Task: estimate the PBEsol result for Ni3In2Bi [P6/mmm].
Answer: incompressibility 116 GPa

Task: estimate the SevenNet-0 (machine-learned potential) result for Sr4Cd4SiGe3 [I4mm].
Answer: incompressibility 44 GPa

Task: estimate the SevenNet-0 (machine-learned potential) result for VTaC [P2_1/m].
Answer: incompressibility 180 GPa

Task: estimate the PBEsol result for In2CoNiSb2 [R3m].
Answer: incompressibility 102 GPa

Q: What does PBEsol give for Sc4AlGaN2 [P-6m2]?
A: The incompressibility is 114 GPa.

Task: estimate the HISS result for BeGaB [F-43m].
Answer: incompressibility 156 GPa

Task: estimate the HSE06 result for TaPtGa [P6_3/mmc].
Answer: incompressibility 217 GPa

Task: estimate the MACE-MPA-0 (machine-learned potential) result for Pt2Cu2InSn [I4mm].
Answer: incompressibility 119 GPa

Task: estimate the PET-OMat-S (machine-learned potential) result for ZrW2Mo5 [I4/mmm].
Answer: incompressibility 231 GPa

Task: estimate the MACE-MPA-0+D3(BJ) (machine-learned potential) result for SnGeHfO6 [P312].
Answer: incompressibility 185 GPa

Task: estimate the PBEsol result for NbNiB [P-62m].
Answer: incompressibility 273 GPa

Task: estimate the SG4 result for Ba2BiI [R-3m].
Answer: incompressibility 21 GPa

Q: What does MACE-MPA-0 (machine-learned potential) give for Sc3RhIn2 [P4/mmm]?
A: The incompressibility is 72 GPa.

Task: estimate the PET-OMAD-S (machine-learned potential) result for Ru2AlSn [P4/mmm].
Answer: incompressibility 199 GPa

Task: estimate the PBEsol result for Lu5In [P4/mmm].
Answer: incompressibility 53 GPa

Task: estimate the SevenNet-l3i5 (machine-learned potential) result for NaZnAsO4 [I-4].
Answer: incompressibility 37 GPa

Task: estimate the PBEsol result for InAl3SbAs3 [P3m1].
Answer: incompressibility 62 GPa

Q: What does PET-MAD-S 1.6 (machine-learned potential) give for ZnGaSbTe [R3m]?
A: The incompressibility is 46 GPa.

Q: What does rVV10 give for As3PS6 [P2_1]?
A: The incompressibility is 22 GPa.

Q: What does PET-OMAD-S (machine-learned potential) give for HfCuSiP [P4/nmm]?
A: The incompressibility is 145 GPa.

Task: estimate the BEEF-vdW result for MgCd2HgTe4 [Pm].
Answer: incompressibility 32 GPa

Q: What does PBEsol give for ScCoNi2B2 [Cccm]?
A: The incompressibility is 230 GPa.

Task: estimate the HSE06 result for Ir4Cu3 [R3].
Answer: incompressibility 262 GPa

Task: estimate the MACE-MPA-0 (machine-learned potential) result for Y3Zn2CdIn6 [C2/m].
Answer: incompressibility 55 GPa

Q: What does rVV10 give for Sn6As5P [Cm]?
A: The incompressibility is 33 GPa.

Experimentally, YAlO3 (Pnma) has a bulk modulus of 192 GPa (isothermal equation of state from diffraction to 8.8 GPa).
Task: estimate the PBEsol result for YAlO3 [P2_1/m].
Answer: incompressibility 144 GPa

Task: estimate the PET-OMat-S (machine-learned potential) result for BaTe3 [C2/m] (remark: doubtful: the cell is unstable against strain in DFT).
Answer: incompressibility 24 GPa

Task: estimate the MACE-MPA-0 (machine-learned potential) result for VAg2 [Cmcm] (remark: not the ground state).
Answer: incompressibility 85 GPa

Task: estimate the LDA result for GeSi4C [Cm].
Answer: incompressibility 117 GPa

Q: What does PET-OMat-S (machine-learned potential) give for Ag2ZnSiTe4 [I-4]?
A: The incompressibility is 41 GPa.

In experiments on SrO (Fm-3m), the bulk modulus is 88 GPa (ultrasonic pulse-echo).
Task: estimate the AFQMC result for rock-salt SrO.
Answer: incompressibility 94 GPa

Task: estimate the PBEsol result for A15 Mo3Sn [Pm-3n].
Answer: incompressibility 235 GPa